CsGeSbBr6 in P312 was studied in PBEsol, where its lowest ω_opt(Γ) (< 0 if imaginary) equals 13.96 cm⁻¹, its mean electronic dielectric constant ε_∞ equals 3.949, its n_avg (long-wavelength limit, mean over directions) equals 1.987 and its refractive index difference n_e − n_o equals -0.314. Within r2SCAN, rhombohedral LaGaO3 in R-3c is found to have a theoretical E_g (direct) of 4.532 eV. In experiments on LaGaO3 (orthorhombic perovskite, Pnma), the band gap is 4.4 eV. Within r2SCAN, ordered Cd0.25Hg0.5Zn0.25S in R3m is found to have an atomic volume of 24.2 Å³ per atom. Within HSE06, CrCo2Al in Fm-3m is found to have a lowest ω_opt(Γ) (< 0 if imaginary) of 246.7 cm⁻¹. Within OFR2, YFeSi in P4/nmm is found to have a DOS near E_F (about ±0.2 eV) of 0.829 states/eV per atom. Within mBEEF, BaNbSbO6 in Cm is found to have an atomic volume of 16.0 Å³ per atom. Within PET-MAD-S 1.6 (machine-learned potential), AlBN2 in P3m1 is found to have an atomic volume of 8.2 Å³ per atom. CdSc2ZrO in P4/mmm (on the lattice of MgSc2ZrO) was studied in MACE-MPA-0 (machine-learned potential) (remark: without LO-TO splitting), where its maximum zone-center phonon frequency (no LO-TO splitting) equals 365 cm⁻¹. Within BEEF-vdW, ordered In0.75Ga0.25 in Pm-3m is found to have a formation energy per atom of 0.04 eV per atom. Within r2SCAN, zinc-blende GaN in F-43m is found to have a theoretical E_g (direct) of 2.123 eV. Experimentally, GaN (F-43m) has a band gap of 3.23 eV (cubic, 300 K). Within HSE06, RbRhTe2 in R-3m (on the lattice of KRhTe2) is found to have a mean NN distance of 2.885 Å and an avg. NN distance at the Rb site (6 neighbors) of 3.520 Å. ordered ZnS0.2Se0.8 in R3m was studied in HSE06, where its formation energy per atom equals -0.89 eV per atom. K2SiCl6 in Fm-3m (on the lattice of Rb2SiCl6) was studied in HSE06, where its mean NN distance equals 2.515 Å and its avg. NN distance at the K site (12 neighbors) equals 3.558 Å. MgSiO3 post-perovskite in Cmcm (+3.38% shear strain between [010] and [100]) was studied in HSE06+BSE, where its refractive index n at 589 nm with electron-hole interaction equals 1.850. In the lab, unstrained MgSiO3 (clinoenstatite, P21/c) shows a refractive index of 1.66 (at 589 nm). Within HSE06, La2PdSi3 in Pmm2 (+3% biaxial strain in the (001) plane, other dimensions held) is found to have a theoretical bandgap energy of 0.00 eV. InGa4BP6 in P3m1 was studied in GFN1-xTB (tight binding), where its atomic volume equals 21.2 Å³ per atom. Within DD-r2SCANH, BaGaAlS4 in P4/nbm is found to have a theoretical E_g (direct) of 5.040 eV. Within r2SCAN, Pb3Hg2S3Te2 in R3m is found to have a formation energy per atom of -0.36 eV per atom. Within LDA, LaSb2O4I in P4/mmm is found to have a formation energy per atom of -2.26 eV per atom. Within r2SCAN, MgZr3N in Pmmm (at 8 GPa) is found to have a cell parameter a of 3.251 Å, a length of lattice vector b of 4.354 Å, a lattice parameter c of 6.309 Å, a crystallographic density D_x of 5.802 g/cm³, a mean NN distance of 2.391 Å and a distance from zirconium to the closest atom in its first coordination shell of 2.177 Å. Al4SiC4 in P63mc was studied in DD-PBE0, where its theoretical E_g (direct) equals 2.665 eV. Experimentally, Al4SiC4 (P63mc) has a smallest direct gap of 3.2 eV (hexagonal wurtzite-type Al4SiC4, phase modulated spectroscopic ellipsometry). Al4TiO8 in C2/m was studied in r2SCAN (remark: doubtful), where its m_e* equals 2.03 m₀. Within HSE06, TaInS2 in P-6m2 (-1.2% uniaxial strain along [0001]) is found to have a DOS near E_F (about ±0.2 eV) of 0.322 states/eV per atom and an average electron speed at the Fermi level of 4.759 10⁵ m/s. Tl3Ga3SeS2Te3 in P1 was studied in revPBE0, where its theoretical E_g (direct) equals 1.632 eV. Within PBEsol, Heusler ScNi2In is found to have a room-temperature resistivity of 13.9 uOhm cm. YNbO4 in I41/amd was studied in PBEsol (remark: without LO-TO splitting), where its maximum zone-center phonon frequency (no LO-TO splitting) equals 898 cm⁻¹. When YNbO4 (M fergusonite (monoclinic), C2/c) is measured, the highest zone-centre phonon is 815 cm⁻¹ (powder, Raman-active modes only, Raman spectroscopy). Within TPSS, WSi in P213 is found to have a DOS near E_F (about ±0.2 eV) of 0.574 states/eV per atom. Within PBEsol, Ba3Ga2O6 in I4/mmm (remark: without LO-TO splitting) is found to have a maximum zone-center phonon frequency (no LO-TO splitting) of 583 cm⁻¹. Within HSE06, LaIr2In2 in I4/mmm is found to have a DOS near E_F (about ±0.2 eV) of 0.434 states/eV per atom. Within LDA, ordered Mg0.5Cd0.25Zn0.25O in R3m is found to have a theoretical bandgap energy of 1.51 eV. Within r2SCAN, ordered In0.8Ga0.2P in I-4 (-4.5% uniaxial strain along [100], other dimensions held) is found to have a lowest ω_opt(Γ) (< 0 if imaginary) of 78.66 cm⁻¹. Within r2SCAN, MgSc2CSn in P4/mmm is found to have an atomic volume of 18.1 Å³ per atom.